DFT results

Calculations on monoclinic Au4 Pd1 Sn1 in #12 (+1.5% isotropic strain within the (010) plane) with BEEF-vdW yield a mean atomic volume of 19.1 Å3/atom.

With hybrid DFT (HSE06), we obtain for hexagonal Au1 Y1 in #194 a mean atomic volume of 26.2 Å3/atom. As measured, Au1 Y1 (Pm-3m) has a volume of 22.54 Å³/atom (diffraction).

With EAM (force field), we obtain for tetragonal Al5 Co1 in #123 a mean atomic volume of 15.7 Å3/atom.

Calculations on tetragonal Au2 In1 Pd1 Sb2 in #115 with DFT (r2SCAN) yield a mean atomic volume of 23.1 Å3/atom.

With DFT (r2SCAN), we obtain for Ti3Cu in Pm-3n a mean atomic volume of 15.4 Å3/atom. Measurements on Ti3Cu (P4/mmm) find a volume of 15.53 Å³/atom (diffraction).

Calculations on La3SnN in Pm-3m with SevenNet-l3i5 (machine-learned potential) yield a mean atomic volume of 26.8 Å3/atom.

Calculations on Zr4AlC2Sb in P-6m2 with DFT (r2SCAN) yield a mean atomic volume of 17.7 Å3/atom.

With rev-vdW-DF2, we obtain for HfTa4 in C2/m a mean atomic volume of 18.7 Å3/atom.

Calculations on hexagonal delafossite YCuO2 with MS-B86bl yield a mean atomic volume of 15.7 Å3/atom.

Calculations on Ru2Co2PtNi in P4/mmm with PET-OMat-S (machine-learned potential) yield a mean atomic volume of 12.8 Å3/atom.

Calculations on In4Al4NAs7 in R3m with PET-MAD-S 1.6 (machine-learned potential) yield a mean atomic volume of 23.8 Å3/atom.

With optB86b-vdW, we obtain for rhombohedral Mo1 Nb1 P3 V1 in #146 a mean atomic volume of 14.6 Å3/atom.

Calculations on Pt2Pd2In in Immm with hybrid DFT (HSE06) yield a mean atomic volume of 15.9 Å3/atom.

With optB88-vdW, we obtain for YNiP2 in I-4m2 a mean atomic volume of 16.9 Å3/atom.

With SevenNet-l3i5 (machine-learned potential), we obtain for Ba3In4O9 in R32 a mean atomic volume of 16.1 Å3/atom.

Calculations on trigonal Hg1 S5 Se1 Zn5 in #156 with DFT (r2SCAN) yield a mean atomic volume of 21.1 Å3/atom.

Calculations on trigonal As2 Eu1 Mg2 in #164 with CHGNet 0.3.0 (machine-learned potential) yield a mean atomic volume of 24.7 Å3/atom.

With MS0, we obtain for cubic Au1 In1 Ti1 in #216 a mean atomic volume of 20.4 Å3/atom.

With PET-OMAD-S+D3(BJ) (machine-learned potential), we obtain for Zn2Mg3Te5 in I-4m2 a mean atomic volume of 29.9 Å3/atom.

With DFT (r2SCAN), we obtain for tetragonal F7 K3 Mg2 in #139 a mean atomic volume of 13.8 Å3/atom.

Calculations on tetragonal As1 Ga2 In1 P2 in #119 (at a pressure of 1.5 GPa) with PET-OMat-S (machine-learned potential) yield a mean atomic volume of 23.1 Å3/atom.

Calculations on CsNaMoCl6 in P312 (-2.4% biaxial strain in the (0001) plane) with DFT (r2SCAN) yield a mean atomic volume of 33.4 Å3/atom.

Calculations on orthorhombic Al3 Ni5 in #65 (+2% isotropic strain within the (010) plane) with OFR2 yield a mean atomic volume of 11.5 Å3/atom.

Calculations on LuCu2 in Fd-3m with DFT (PBEsol) yield a mean atomic volume of 15.5 Å3/atom.

Calculations on Ti5Pd in Cmmm (+1% uniaxial strain along [100]) with MEAM (force field) yield a mean atomic volume of 16.7 Å3/atom.

With HSE06+D3(BJ), we obtain for rhombohedral Al1 In1 S6 Zn3 in #160 a mean atomic volume of 19.7 Å3/atom.

Calculations on trigonal Pt1 S6 Zr2 in #164 (+3% [1-100] uniaxial strain) with r2SCAN+D3(BJ) yield a mean atomic volume of 21.6 Å3/atom.

Calculations on tetragonal Nb1 O4 Sr2 in #139 with r2SCAN+rVV10 yield a mean atomic volume of 14.5 Å3/atom.

With AM05, we obtain for hexagonal Ga2 Ni4 Ti1 Y1 in #187 a mean atomic volume of 14.3 Å3/atom.

With DFT (PBEsol), we obtain for ScHfO2 in P63/mmc a mean atomic volume of 11.1 Å3/atom.

Calculations on tetragonal BaO2 in I4/mmm (+0.75% uniaxial strain along [110]) with DFT (r2SCAN) yield a mean atomic volume of 16.7 Å3/atom. As measured, unstrained BaO2 (I4/mmm) has a volume of 16.52 Å³/atom (diffraction).

Calculations on orthorhombic C2 Ta2 Ti1 in #71 with hybrid DFT (HSE06) yield a mean atomic volume of 12.6 Å3/atom.